{"formula": "behierite (BTaO4)", "xc": "r²SCAN", "static relative permittivity": 14.3}
{"formula": "In3PAs2", "sg": "P3m1, no. 156", "case": "-1.5% (0001) biaxial strain", "xc": "PBE", "(0001) out-of-plane strain [%]": 0.861}
{"formula": "Ca2PbSnO6", "sg": "P4/mmm, no. 123", "xc": "PBEsol", "average volume per atom [Å3/atom]": 13.9}
{"formula": "WC-type MoP", "case": "+1.2% axial strain in the [11-20] direction", "xc": "r²SCAN", "density of states within about 0.2 eV of the Fermi energy [states/eV per atom]": 0.391, "mean Fermi velocity ⟨vF⟩ [10⁵ m/s]": 6.133}
{"formula": "ScNbGa2", "sg": "P4/mmm", "xc": "PBEsol", "density [g/cm3]": 6.849, "average nearest-neighbor distance [Å]": 2.848, "lattice constant a [Å]": 2.884, "lattice constant c [Å]": 8.081, "mean Ga-site bond distance (CN = 12) [Å]": 2.875}
{"formula": "ordered Ga1.5Al0.5O3", "sg": "Cm, no. 8", "case": "-1.5% (001) biaxial strain", "xc": "PBEsol", "lattice constant a [Å]": 11.97, "lattice parameter b [Å]": 2.962, "lattice constant c [Å]": 5.832, "density [g/cm3]": 5.495, "average nearest-neighbor distance [Å]": 1.850, "shortest bond length from O to its first coordination sphere [Å]": 1.829}
{"formula": "NiAgCu2", "sg": "P2_1/m, no. 11", "case": "-3% (010) biaxial strain", "xc": "PBEsol", "lattice constant a [Å]": 4.410, "lattice parameter b [Å]": 2.735, "lattice constant c [Å]": 8.241, "density [g/cm3]": 9.979, "average nearest-neighbor distance [Å]": 2.458, "shortest bond length from Ag to its first coordination sphere [Å]": 2.589}
{"formula": "TaMoIr2", "sg": "P4/mmm, no. 123", "xc": "r²SCAN", "density of states within about 0.2 eV of the Fermi energy [states/eV per atom]": 0.644, "mean Fermi velocity ⟨vF⟩ [10⁵ m/s]": 6.139}
{"formula": "MgCu2-type ScFe2", "xc": "PET-OMat-S (machine-learned potential)", "speed of sound (longitudinal, polycrystalline) [km s⁻¹]": 5.337, "polycrystalline shear wave velocity [km s⁻¹]": 3.257, "Debye temperature from elastic constants [K]": 444.1}
{"formula": "TaWMo6", "sg": "Pm, no. 6", "case": "-0.5% (001) biaxial strain", "xc": "EAM (force field)", "average volume per atom [Å3/atom]": 15.8}
{"formula": "TiC", "sg": "P6_3/mmc, no. 194", "case": "-2% (10-10) biaxial strain", "xc": "GFN1-xTB (tight binding)", "total energy per atom referenced to zero strain [meV per atom]": 5.851, "mean in-plane normal stress in the tension-positive convention [GPa]": -4.130}
{"formula": "VO2(B)", "sg": "C2/m, no. 12", "xc": "PET-OMat-S (machine-learned potential)", "average volume per atom [Å3/atom]": 12.0, "experimental value": "volume = 11.42 Å³/atom (diffraction)"}